Calculations on S8 Ta1 W3 (Cm) (under biaxial strain of +2% in the (100) plane) with r²SCAN+rVV10 (remark: doubtful) yield a density of states within about 0.4 eV of the Fermi level of 0.202 states/eV per atom.

Calculations on ordered Mg0.5Zn0.5O (R-3m) with PW91 (remark: doubtful: it includes the strain energy of another functional's geometry) yield an energy relative to the R3m structure of 25.90 meV/atom.

Calculations on Au1 Pd1 Sn1 Ti1 (F-43m) (at 15 GPa) with SCAN yield a density of states within about 0.2 eV of the Fermi level of 0.442 states/eV per atom.

With HSE, we obtain for Cu1 F6 Li3 (P21/c) a calculated band gap of 3.68 eV.

With GGA-PBEsol, we obtain for ordered In0.25Ga0.625Al0.125N (Cm) (under biaxial strain of +1.5% in the (100) plane) a longest distance from N to its first shell of neighbours of 2.169 Å and a strain normal to the (100) plane of -0.838 %.

Calculations on As2 Fe6 P1 (Imm2) with GGA-PBE yield an energy of formation of -0.23 eV/atom.

Calculations on a sheet of Hf6S10TeSe with HSE yield an ionization energy of 6.18 eV.

Calculations on N4 Ta1 W2 Zr1 (P2/m) (at 2.5 GPa) with LAK yield a calculated band gap of 0.00 eV.

With GW (G0W0 from PBE), we obtain for zinc monoselenide a calculated band gap of 2.40 eV. As measured, ZnSe (F-43m) has a band gap of 2.7 eV (zincblende, 298 K).

With vdW-DF, we obtain for Ga2 Ge2 Pd3 Pt1 (Pm) (remark: doubtful: it includes the strain energy of another functional's geometry) an energy of formation of -0.34 eV/atom.

With PBE+D3(BJ), we obtain for S4 V1 W1 (P-3m1) (under biaxial strain of -1% in the (0001) plane) a net moment of 0.12 μB/atom.

With GGA-PBE, we obtain for Hf1 Nb1 O6 Pb2 (Pmm2) a density of states within about 0.2 eV of the Fermi level of 0.349 states/eV per atom.

Calculations on Hg2Zn3S2Se3 (R3m) with PET-OMat-S (machine-learned potential) yield a bulk modulus of 53 GPa.

Calculations on Ba3 C1 (P63/mcm) (under biaxial strain of -0.5% in the (0001) plane) with GGA-PBE yield a density of states within about 0.2 eV of the Fermi level of 0.933 states/eV per atom.

Calculations on SnPtS4 (C2/m) (-2% biaxial strain in the (100) plane) with PBE+D3(BJ) yield a mean electron mass of 0.42 m_e.

With rev-vdW-DF2, we obtain for ordered GeS0.25Se0.5Te0.25 (Pm) (44% unlike-species pairs, Pm ordering) an energy relative to the Pm order with 22% unlike pairs of 1.390 meV/atom.

Calculations on Co2 Fe2 Ni1 (I4mm) with GGA-PBE yield a density of states at the Fermi level of 0.842 states/eV per atom, a spin polarisation near the Fermi level of -49.48 % and a largest spin moment on one atom of 2.565 μB.

With GGA-PBEsol, we obtain for low cristobalite (silicon(IV) oxide) an energy relative to the Cmcm structure of -10.00 meV/atom.

Calculations on In1 O3 Sc1 (R32) with DFT-LDA yield a calculated band gap of 2.86 eV.

Calculations on RbLuS2 (R-3m) (on the lattice of CsLuS2) with revPBE+D3(BJ) yield a mean electron mass of 0.53 m_e.

With GGA-PBEsol, we obtain for anatase TiO2 (I41/amd) (-0.5% biaxial strain in the (110) plane) a mean electron mass of 0.56 m_e. When unstrained TiO2 (anatase, I41/amd) is measured, the electron mass is 1 m_e (smallest effective mass, slightly oxygen-deficient).

With SevenNet-0 (machine-learned potential), we obtain for HfSi2C3 (P3m1) a bulk modulus of 196 GPa.

Calculations on Be1 P2 S1 Sc2 (P-6m2) with PBE0 yield a calculated smallest direct gap of 2.691 eV.

With r²SCAN+D3(BJ), we obtain for Te4 V1 (C2/c) an energy of formation of -0.15 eV/atom.

Calculations on WTi4C5 (R-3m) (-2.25% biaxial strain in the (0001) plane) with LAK yield a volume of 10.0 Å³/atom.

With GGA-PBE, we obtain for B2 Ba1 Cu1 O5 (C2) (under biaxial strain of +3% in the (001) plane) a lattice constant a of 6.689 Å, a lattice constant b of 9.531 Å, a lattice constant c of 3.972 Å, a density of 3.995 g/cm³, a mean distance to the nearest neighbour of 1.593 Å and a shortest distance from Cu to its first shell of neighbours of 1.971 Å. In experiments on B2 Ba1 Cu1 O5 (C2), a = 6.485, b = 9.165, c = 3.971 Å (on the paper's own axes).

Calculations on cubic BaMoO3 with r²SCAN yield a lattice constant a of 4.042 Å, a density of 7.072 g/cm³ and a mean distance to the nearest neighbour of 2.188 Å. In experiments on it, a = 4.04 Å (perovskite type) and the density is 7.079 g/cm³ (perovskite type, X-ray cell volume).

With PBE+D3(BJ), we obtain for ordered In0.75Ga0.25Se0.75S0.25 (P3m1) a hole mass (harmonic mean over directions) of 0.157 m_e.

With MACE-MPA-0 (machine-learned potential), we obtain for CuPt-ordered Ga0.5Al0.5As (R3m) (uniaxial strain ∥ [0001]: -3%) an energy relative to the unstrained cell of 7.985 meV/atom and a uniaxial stress, positive in tension of -3.599 GPa.

Calculations on La1 Na1 O12 Pb2 Ti4 (P-42m) with r²SCAN yield a calculated band gap of 2.07 eV.

Calculations on cubic caesium lead chloride (Pm-3m) (under biaxial strain of -0.8% in the (111) plane) with GW (G0W0 from PBE) yield a calculated smallest direct gap of 3.143 eV.

With GGA-PBE, we obtain for ordered Ta0.5Nb0.5P (Imm2) (ε_biax = +1.6% in the (001) plane, all other strains zero) an energy relative to the unstrained cell of 11.94 meV/atom and a mean in-plane stress, positive in tension of 7.414 GPa.